Calculated properties

With r2SCAN, we obtain for SrSnS2 (P21/c) an electron band mass of 0.37 mₑ. With LDA, we obtain for PtS$_2$ (P$\bar{3}$m1) (uniaxial [1$\bar{1}$00] strain of -1.6%) (remark: without LO-TO splitting) a highest phonon wavenumber at q = 0 (without LO–TO splitting) of 354 cm^-1. Experiment gives PtS2 (P-3m1) a highest zone-centre phonon of 343 cm⁻¹ (film, Raman). With PBEsol, we obtain for B2 RuSc (under biaxial strain of +0.75% in the (001) plane) a DOS within ~0.2 eV of E$_F$ of 0.936 states/eV per atom, a mean carrier speed at the Fermi energy of 5.085 10⁵ m/s, a strain energy of 1.524 meV atom⁻¹ and an average in-plane stress (σ$_{xx}$ + σ$_{yy}$)/2 (tensile > 0) of 2.153 GPa. With AM05, we obtain for Mn5FeSn2 (Amm2) (at 15 GPa) a net spin moment of 1.1 Bohr magnetons per atom. With PBEsol, we obtain for MgPbSSe (Pmm2) (in the PbCdSSe lattice) a calculated bandgap of 0.7 eV. With PBEsol, we obtain for Mo$_2$W (P$\bar{3}$m1) a mean atomic volume of 15 Å³ per atom. Calculations on cubic diamond (C) (under biaxial strain of -1% in the (111) plane) with PET-OMat-S (machine-learned potential) yield a strain energy of 4.421 meV atom⁻¹ and an average in-plane stress (σ$_{xx}$ + σ$_{yy}$)/2 (tensile > 0) of -12.63 GPa. With r2SCAN, we obtain for TiMoN2 (P-6) (+2% uniaxial strain along [11-20]) a mean atomic volume of 11 Å³ per atom.